Simulation summary

Compound, Symmetry, System, measured, Method, Remark, Result
PbCuLa, No. 186, lattice parameters set to LaAgPb values, -, WC, -, computed band gap 0.00 eV
LaNaSe2, No. 166, -, -, PBEsol, -, mean electron mass 0.56 electron masses
Au3FrS2, No. 164, -, -, r2SCAN+SOC, -, hole mass (harmonic mean over directions) 0.612 m_e
Zr2N2Se, No. 194, -, "a = 3.64, c = 13.164 Å", HSE06, -, lattice constant a 3.638 Å; lattice constant c 13.20 Å; density 6.353 g/cm³; mean distance to the nearest neighbour 2.295 Å; shortest distance from Se to its first shell of neighbours 2.905 Å; longest distance from Se to its first shell of neighbours 3.213 Å
In2YLa5N2, No. 139, -, -, SevenNet-0 (machine-learned potential), -, elastic constant C44 20.23 GPa; Poisson's ratio (Hill average) 0.351; longitudinal speed of sound in a polycrystal 3.941 km/s; transverse speed of sound in a polycrystal 1.887 km/s; elastic Debye temperature 212.3 K
Ta2NbCN2, Pm, -, -, AM05, -, energy of formation -0.89 eV per atom
WV3, No. 225, -, -, HSE06, without LO-TO splitting, top optical phonon 282 cm⁻¹
GeSiC, No. 44, +3% uniaxial deformation along [100], -, PBEsol, -, lowest optical phonon at the zone centre (negative if imaginary) 121.0 cm⁻¹
TiSiC2, No. 156, -, -, OFR2, doubtful, mean electron mass 0.30 electron masses
Ti2N (dititanium nitride), No. 166, -, Ti2N (I41/amd): volume 12.58 Å³/atom (diffraction), HISS, -, volume 12.2 Å³ per atom
WTaS2Se2, No. 156, -, -, r2SCAN+rVV10, -, density of states within about 0.2 eV of the Fermi level 0.418 states/eV per atom
Pt2Zn2Ge, P-3m1, -, -, HSE06, -, computed band gap 0.00 eV
ordered HgTe0.75Se0.25, No. 6, -, -, PET-OMat-S+D3(BJ) (machine-learned potential), -, bulk modulus 25 GPa
Cu2ZnSnS4, I-4, +2.4% biaxial strain in the (001) plane, "unstrained Cu2ZnSnS4 (I-4): density 4.404 g/cm³ (single crystal); unstrained Cu2ZnSnS4 (kesterite, I-4): a = 5.427, c = 10.84 Å", r2SCAN, -, lattice constant a 5.544 Å; lattice constant c 10.50 Å; density 4.523 g/cm³; mean distance to the nearest neighbour 2.338 Å; shortest distance from Sn to its first shell of neighbours 2.449 Å; longest distance from Sn to its first shell of neighbours 2.449 Å
Pt2TaSSe5, No. 156, -, -, r2SCAN+D3(BJ), -, volume 21.4 Å³ per atom
NaMg2AlS4, I-42m, "+2.4% biaxial strain in the (100) plane, other dimensions held", -, AM05, -, computed band gap 3.08 eV
CuScMg, No. 63, lattice parameters set to MgScPt values, -, PBEsol, -, electron-phonon coupling constant λ 0.412; electrons' mean free path at 300 K 5.200 nm
wulfenite (PbMoO4), I41/a, -, volume 14.90 Å³/atom (diffraction), PBEsol, -, volume 14.7 Å³ per atom
Hg3CdSeS2Te, No. 8, -, -, r2SCAN+SOC, -, energy of formation -0.35 eV per atom
Sc2N, No. 186, -, -, OFR2, -, density of states within about 0.2 eV of the Fermi level 0.727 states/eV per atom
Tl3La3SeS2Te3, No. 8, -, -, rVV10, -, mean electron mass 0.94 electron masses
SnZn2SiAs4, No. 121, at 0.5 GPa, -, MACE-MPA-0 (machine-learned potential), -, lowest optical phonon at the zone centre (negative if imaginary) 72.08 cm⁻¹
Mg3BeS2Se2, R3m, -, -, evGW0@r2SCAN, -, computed band gap 4.44 eV
AuMg3Ca2, No. 166, -, -, PBEsol, -, bulk modulus 41 GPa
WC-type molybdenum monocarbide, -, +1% (10-10) biaxial strain, "unstrained MoC (NaCl type, Fm-3m): band gap 0 eV (a metal, no gap)", HSE06, -, computed band gap 0.00 eV
NiIrBaAs2, No. 119, -, -, SevenNet-0 (machine-learned potential), -, elastic constant C44 15.40 GPa; Poisson's ratio (Hill average) 0.370; longitudinal speed of sound in a polycrystal 3.230 km/s; transverse speed of sound in a polycrystal 1.467 km/s; elastic Debye temperature 177.5 K
Co2P2O7, C2/m, -, "volume 11.36 Å³/atom (298 K, diffraction)", r2SCAN, -, volume 10.8 Å³ per atom
V3Se2, No. 139, -, -, r2SCAN+D3(BJ), -, lowest optical phonon at the zone centre (negative if imaginary) 64.16 cm⁻¹
ZnHgCdBeS4, No. 6, -, -, PBEsol, -, density 5.246 g/cm³; mean distance to the nearest neighbour 2.270 Å; lattice constant a 5.618 Å; lattice constant b 3.812 Å; lattice constant c 7.620 Å; β of the conventional cell 90.04 °
ZrW2SSe5, Cm, -, -, rVV10, doubtful, density of states within about 0.2 eV of the Fermi level 0.296 states/eV per atom
CdCaC4N4S4, No. 5, -, -, r2SCAN, -, energy of formation -0.26 eV per atom
GaSc2Y2N5, No. 71, lattice parameters set to Y2Sc2InN5 values, -, r2SCAN, -, computed smallest direct gap 1.193 eV